Simulation summary

CaTe (F-43m, No. 216) by HSE06 => calculated Eg 3.85 eV; vs measured: CaTe (Fm-3m): optical gap = 4.1 eV
YSbSe3 (P2_1/m, No. 11) by G0W0 with spin-orbit coupling => calculated Eg 1.61 eV
Ba3InN (Pm-3m, No. 221), non-spin-polarized by r²SCAN => calculated Eg 0.00 eV
Ca2Pt2Si (C2/c) by r²SCAN+rVV10 => calculated Eg 0.00 eV